First-principles data

HfTaC<sub>2</sub> [R-3m, No. 166] | PBEsol | near-Fermi-level density of states (DOS, window half-width ≈ 0.2 eV) 0.280 states/eV per atom | average electron speed at the Fermi level 7.496 10⁵ m/s
Mg3CdZn2Se6 [P3m1] | PBE | bulk modulus B<sub>0</sub> 48 GPa
θ-Al2O3 [C2/m], +4.5% uniaxial strain along [010] | PBEsol | theoretical direct band gap 4.287 eV [measured: unstrained Al2O3 (sapphire, R-3c): band gap = 9.0 eV]
Sr2CrReO6 [Fm-3m], -1% biaxial strain in the (001) plane | PBE (remark: doubtful) | near-Fermi-level density of states (DOS, window half-width ≈ 0.2 eV) 0.249 states/eV per atom | spin polarisation near the Fermi level -99.86 % | maximum local spin moment 2.305 μ_B | strain energy 2.599 meV atom⁻¹ | average in-plane normal stress (+ tensile, − compressive) -3.349 GPa
ordered Sn<sub>0.5</sub>Ge<sub>0.25</sub>Si<sub>0.25</sub> [Pmm2, No. 25], +3% (001) biaxial strain, out-of-plane dimension fixed | LDA | strain energy 19.14 meV atom⁻¹ | average in-plane normal stress (+ tensile, − compressive) 3.579 GPa
silicon carbide [P-6m2, No. 187], +3.6% isotropic strain within the (0001) plane | rev-vdW-DF2 | strain energy 69.52 meV atom⁻¹ | average in-plane normal stress (+ tensile, − compressive) 20.76 GPa
ordered NiGe<sub>0.25</sub>Si<sub>0.75</sub> [Pm, No. 6] | WC (remark: doubtful: it includes the strain energy of another functional's geometry) | formation energy per atom -0.50 eV per atom
Ni3Zn2Al [P4/mmm] | PBE | volume 12.1 Å³/atom
TaTiN<sub>2</sub> [P4/mmm, No. 123], +2.4% isotropic strain within the (001) plane | revPBE (remark: doubtful) | strain energy 23.86 meV atom⁻¹
ordered InAs<sub>0.5</sub>Sb<sub>0.5</sub> [P-4m2, No. 115] | r2SCAN | volume 31.8 Å³/atom
BaMn2P2 [I4/mmm] | PBEsol (remark: not the ground state) | near-Fermi-level density of states (DOS, window half-width ≈ 0.2 eV) 0.909 states/eV per atom | maximum local spin moment 2.365 μ_B [measured: ordered moment = 4.2 μB (ThCr2Si2-type tetragonal, powder, for Mn, neutron diffraction)]
GaAl<sub>2</sub>AsSb<sub>2</sub> [Cm, No. 8] | GW (G0W0 from LDA) | theoretical band gap E<sub>g</sub> 1.25 eV
CuZr [Cm, No. 8], -2% isotropic strain within the (010) plane | PET-OMAD-S (machine-learned potential) | volume 16.6 Å³/atom
Na<sub>5</sub>LiF<sub>6</sub> [C2/m, No. 12], -0.5% uniaxial deformation along [100] | PBE | theoretical band gap E<sub>g</sub> 6.32 eV
ordered Sn<sub>0.25</sub>Si<sub>0.75</sub> [P-4m2, No. 115] | LDA | lowest zone-center optical phonon frequency (negative if imaginary) 90.68 cm⁻¹
ordered Si<sub>0.5</sub>Ge<sub>0.5</sub> [Cm, No. 8], -1% isotropic strain within the (010) plane | PBEsol | longest Si bond length in the first coordination shell 2.405 angstrom | ε<sub>zz</sub> (z normal to the (010) plane) 0.525 %
ordered ZnSe<sub>0.6</sub>Te<sub>0.4</sub> [Imm2, No. 44], -1% uniaxial deformation along [001] | r2SCAN | longest Zn bond length in the first coordination shell 2.635 angstrom | mean transverse strain ε<sub>trans</sub> 0.358 %
LuNbO4 [P-4m2] | B3LYP | theoretical direct band gap 3.618 eV
RuIr<sub>3</sub>O<sub>8</sub> [R-3, No. 148] | SCAN (remark: doubtful) | near-Fermi-level density of states (DOS, window half-width ≈ 0.4 eV) 0.592 states/eV per atom
Ca<sub>2</sub>ZrVO<sub>6</sub> [P4/mmm, No. 123] | PBEsol | volume 12.3 Å³/atom
ThPd<sub>2</sub>H<sub>2</sub> [P6/mmm, No. 191] | LDA | formation energy per atom -0.64 eV per atom
GeSiCSn [Pm, No. 6], -1.5% isotropic strain within the (010) plane | PBEsol | near-Fermi-level density of states (DOS, window half-width ≈ 0.2 eV) 0.322 states/eV per atom | strain energy 3.619 meV atom⁻¹ | average in-plane normal stress (+ tensile, − compressive) -2.082 GPa
CdI2-type MgI2 [P-3m1], +2.25% shear strain between [1-100] and [11-20] | GW (G0W0 from LDA) | theoretical direct band gap 5.240 eV
Na<sub>3</sub>NbS<sub>4</sub> [I-43m, No. 217] | revTPSS | volume 22.6 Å³/atom
Cu4Ag2GaSn [Amm2], -2% biaxial strain in the (010) plane | MACE-MPA-0 (machine-learned potential) | volume 15.1 Å³/atom
Co4GeSi3 [P21] | r2SCAN | formation energy per atom -0.32 eV per atom
hawleyite (cadmium sulphide), +1.5% uniaxial deformation along [001] | PET-OMAD-S (machine-learned potential) | volume 24.8 Å³/atom [measured: unstrained CdS (F-43m): volume = 24.81 Å³/atom (diffraction)]
hexagonal lithium antimonide [P6<sub>3</sub>/mmc, No. 194] | PBE+D3(BJ) | theoretical band gap E<sub>g</sub> 0.36 eV [measured: band gap = 1.0 eV (hexagonal, n-type)]
TiSnO4 [Cmmm] | HSEsol | theoretical band gap E<sub>g</sub> 3.20 eV
RhNi<sub>2</sub> [P-3m1, No. 164] | PET-OMat-S (machine-learned potential) | G<sub>VRH</sub> 107.2 GPa | polycrystalline Young's modulus (Hill) 274.9 GPa | C<sub>11</sub> 377.2 GPa | C<sub>12</sub> 146.6 GPa | C<sub>13</sub> 114.8 GPa | C<sub>33</sub> 392.0 GPa
Ag2HgI4 [I-4], +2.4% biaxial strain in the (001) plane, other dimensions held | PBE | strain energy 3.300 meV atom⁻¹ | average in-plane normal stress (+ tensile, − compressive) 0.506 GPa
α-cesium lead trichloride | PBE | effective mass of electrons 0.28 m₀